DFT results

Within DFT-PBEsol, orthorhombic Ti₃GeO₈ (Cmmm, orthorhombic) (+2.4% equibiaxial strain in (010)) is found to have a theoretical lowest direct bandgap of 1.290 eV. Pb3ZrTi2O9 (Cmm2) was studied in hybrid DFT (HSE06), where its theoretical lowest direct bandgap equals 4.190 eV. 4H-SiC (P6₃mc, hexagonal) (-0.8% equibiaxial strain in (11-20)) was studied in PBE+rVV10L, where its theoretical lowest direct bandgap equals 3.306 eV. Experiment gives unstrained SiC (cubic, F-43m) a smallest direct gap of 6.0 eV (300 K). Within DFT-PBEsol, TiOF2 (P4/mmm) (at 6 GPa) is found to have a theoretical lowest direct bandgap of 2.015 eV. Within DFT (LDA), trigonal ordered Mg₀.₂₅Zn₀.₇₅O (P3m1, trigonal) ((0001)-plane biaxial strain: +2%, cell clamped out of plane) is found to have a theoretical lowest direct bandgap of 1.101 eV. Measurements on Mg0.25Zn0.75O (alloy, wurtzite, P63mc) find a band gap of 3.8 eV (film, 300 K, optical absorption). Within DFT (r2SCAN), orthorhombic ZrO₂ (Pca2₁, orthorhombic) (+1.2% strain applied along the [100] axis) is found to have a theoretical lowest direct bandgap of 4.489 eV. When unstrained ZrO2 (monoclinic, P21/c) is measured, the smallest direct gap is 5.3 eV (electron energy loss spectroscopy). hexagonal ordered Cd₀.₅Zn₀.₅S (P6₃mc, hexagonal) (-2% equibiaxial strain in (10-10)) was studied in DFT (LDA), where its theoretical lowest direct bandgap equals 1.453 eV. Within hybrid DFT (HSE06), Cd2SeTe (P-4m2) is found to have a theoretical lowest direct bandgap of 1.227 eV.